According to HSE, Sn2ZnNiU2 [P-6m2, hexagonal] has a density of states N(E) averaged over approximately EF ± 0.2 eV of 0.518 states/eV per atom, a spin polarization near EF of 22.92 % and a maximum atom-resolved spin moment of 2.302 μ_B. At the GGA-PBEsol level, LaPdSn2 [P4/nmm] shows a density of states N(E) averaged over approximately EF ± 0.2 eV of 0.670 states/eV per atom. According to r²SCAN, dihafnium nitride [I41/amd, tetragonal] (+0.8% uniaxial strain along [110]) has an atomic volume of 15.5 Å³ per atom. According to MACE-MPA-0 (machine-learned potential), AlIn2Mn5 [I4/mmm, tetragonal] (remark: doubtful: it relaxed to a cell whose proportions differ from the given one's by over 8%) has an elastic stiffness coefficient c44 of 89.32 GPa, a ν (Hill average) of 0.288, a polycrystalline longitudinal sound velocity of 4.829 km/s, an aggregate shear-wave velocity VS of 2.634 km/s and a θD^el of 354.6 K. At the HSE level, silver gallium telluride [Amm2, orthorhombic] (-2.4% uniaxial strain along [010]) shows a density of states N(E) averaged over approximately EF ± 0.4 eV of 0.138 states/eV per atom. At the HSE06+D3(BJ) level, C10H8Br2Cl2N2Pt [P-1, triclinic] (at 2 GPa) (remark: without LO-TO splitting) shows a maximum zone-center phonon frequency (no LO-TO splitting) of 3255 cm⁻¹. According to GGA-PBEsol, Cu7ScO12 [Im-3, cubic] (-1.5% biaxial strain in the (110) plane) has a theoretical energy gap of 0.00 eV. At the r²SCAN level, Cd6S2SeTe3 [Cm, monoclinic] (+2% biaxial strain in the (001) plane) shows an electron effective mass of 0.10 m_0. At the MACE-MPA-0 (machine-learned potential) level, MgCu2TiSe4 [I-4] (remark: without LO-TO splitting) shows a maximum zone-center phonon frequency (no LO-TO splitting) of 291 cm⁻¹. According to GAM, Ga5InAu2Sr2 [C2, monoclinic] (on the lattice of Sr2Zn2InGa5) has a density of states N(E) averaged over approximately EF ± 0.2 eV of 0.402 states/eV per atom. According to r²SCAN, Ni5Ti [Cmmm, orthorhombic] (+1.5% biaxial strain in the (001) plane) has an atomic volume of 11.2 Å³ per atom. At the r²SCAN level, In2Pt3 [P63/mmc, hexagonal] (-2% uniaxial strain along [1-100]) shows a mean lateral strain ε_lat of 0.664 %. At the SCAN+rVV10 level, W3TaS5Te3 [P3m1, trigonal] shows a density of states N(E) averaged over approximately EF ± 0.4 eV of 0.214 states/eV per atom. At the LAK level, barium disilicide [P4332, cubic] (+2.4% biaxial strain in the (001) plane) shows a theoretical energy gap of 0.29 eV. As measured, unstrained BaSi2 (orthorhombic) has a band gap of 1.3 eV (polycrystal, resistivity vs temperature). According to HSE, triclinic bismuth niobate (-0.5% biaxial strain in the (010) plane) has a theoretical direct band gap of 3.761 eV. Experiment gives unstrained BiNbO4 (P-1) a band gap of 3.36 eV (powder, diffuse reflectance). According to SCAN, Zn7Ni [Fm-3m, cubic] has a density of states N(E) averaged over approximately EF ± 0.2 eV of 0.231 states/eV per atom. According to r2SCAN+D3(BJ), HfZrSTeSe2 [Pm] (-0.75% biaxial strain in the (100) plane) (remark: doubtful: the gap is so narrow that the bands may be crossed or inverted) has a theoretical energy gap of 0.10 eV. According to LDA, magnesium titanate [P4mm, tetragonal] (remark: doubtful) has an electron effective mass of 0.94 m_0. At the GGA-PBEsol level, GaAl4Pt [P4/mmm, tetragonal] shows an atomic volume of 17.6 Å³ per atom. According to r²SCAN, VNi2Sn [P21/m] has a density of states N(E) averaged over approximately EF ± 0.2 eV of 0.622 states/eV per atom. According to r²SCAN, ScSeS [P-1, triclinic] has an atomic volume of 21.4 Å³ per atom. At the HSE level, ferroelectric LiTaO3 [R3c] (+2% uniaxial strain along [1-100], other dimensions held) shows an average distance from each atom to its closest neighbor of 1.942 angstrom, a min. Ta–1NN distance of 1.906 angstrom and a largest Ta–ligand distance in the first coordination shell of 2.097 angstrom. According to GGA-PBEsol, PuGe [Pnma, orthorhombic] (+0.5% biaxial strain in the (100) plane) has a density of states N(E) averaged over approximately EF ± 0.2 eV of 2.973 states/eV per atom, a spin polarization near EF of 87.32 %, a maximum atom-resolved spin moment of 5.022 μ_B, an E_strain of 0.428 meV/atom and an avg. in-plane stress (+ = tension) of 0.417 GPa. At the HSE06+D3(BJ) level, C13H10N4S5 [C2, monoclinic] (remark: doubtful) shows a directional harmonic mean hole mass ⟨1/mh*⟩⁻¹ of 3.563 m_0. According to PBEsol+D3(BJ), HgCdSSe [P3m1, trigonal] has an atomic volume of 26.5 Å³ per atom. At the SevenNet-l3i5 (machine-learned potential) level, RhAuO2 [R-3m, rhombohedral] shows an atomic volume of 13.3 Å³ per atom. At the revPBE0 level, Au2SiSe3 [Cmc21] shows a theoretical direct band gap of 3.106 eV and a median optical transition energy of 6.464 eV. According to r²SCAN, Co3MoW2 [Pmm2, orthorhombic] (at 1.5 GPa) has a lattice parameter along the a axis of 2.667 angstrom, a b of 3.530 angstrom, a c-axis lattice parameter of 8.224 angstrom, a density ρ of 13.73 g/cm^3, an average distance from each atom to its closest neighbor of 2.541 angstrom and a min. Mo–1NN distance of 2.597 angstrom. At the CHGNet 0.3.0 (machine-learned potential) level, GaCr2VO6 [R3, rhombohedral] (remark: not the ground state; without LO-TO splitting) shows a maximum zone-center phonon frequency (no LO-TO splitting) of 548 cm⁻¹. At the GGA-PBEsol level, LaLuAsBi [R3m, rhombohedral] (on the lattice of LaLuSbBi) shows a density of states N(E) averaged over approximately EF ± 0.2 eV of 0.169 states/eV per atom and a Fermi-surface average of vF of 5.188 10⁵ m/s. At the GGA-PBEsol level, CuPdPtMo [F-43m, cubic] shows a density of states N(E) averaged over approximately EF ± 0.2 eV of 1.097 states/eV per atom and a Fermi-surface average of vF of 2.264 10⁵ m/s. According to OFR2, Au5Co [P4/mmm, tetragonal] has a theoretical energy gap of 0.00 eV.